Computed values

formula  space group  case  theory  result  measured
trigonal GaIn$_{5}$P$_{6}$  P3m1, No. 156  uniaxial [0001] strain of -1.5%  PET-OMat-S+D3(BJ) (machine-learned potential)  E$_{strain}$ 1.926 meV/atom; uniaxial normal stress (compression negative) -1.661 GPa  -
orthorhombic PbVCSn  Pmm2, No. 25  -  PBE+D3(BJ)  cell length a 3.138 Å; b-axis lattice constant 3.276 Å; lattice constant c 8.302 Å; mass density 7.567 g/cc; average distance from each atom to its closest neighbor 2.237 Å  -
monoclinic Au$_{2}$PTe$_{3}$I$_{2}$  Pm, No. 6  (001) in-plane biaxial strain of +1%  DFT-PBE  cell length a 4.629 Å; b-axis lattice constant 4.109 Å; lattice constant c 13.00 Å; mass density 7.131 g/cc; average distance from each atom to its closest neighbor 2.821 Å; shortest Te–neighbor distance in the first coordination shell 2.538 Å  -
orthorhombic BiOF  Fddd, No. 70  -  DFT-r2SCAN  relative energy vs. the P4/nmm polymorph 37.25 meV/atom  -
rhombohedral Ti$_{2}$C  R$\bar{3}$m, No. 166  (10$\bar{1}$0) in-plane biaxial strain of -1.5%  DFT-PBEsol  ε$_{zz}$ (z normal to the (10$\bar{1}$0) plane) 0.868 %  -
tetragonal ordered In$_{0.5}$Ga$_{0.5}$N  P$\bar{4}$m2, No. 115  uniaxial [001] strain of +4.5%  GW (G0W0@PBE)  calculated bandgap energy 0.70 eV  In0.5Ga0.5N (alloy, wurtzite, P63mc): band gap 1.75 eV (film, 295 K, optical absorption)
monoclinic Si$_{7}$C  Cm, No. 8  -  MACE-MPA-0 (machine-learned potential)  ΔH$_{f}$ 0.19 eV/atom  -
trigonal W$_{2}$HfCN$_{2}$  P3m1, No. 156  -  optB88-vdW  V/N 10.8 Å^3/atom  -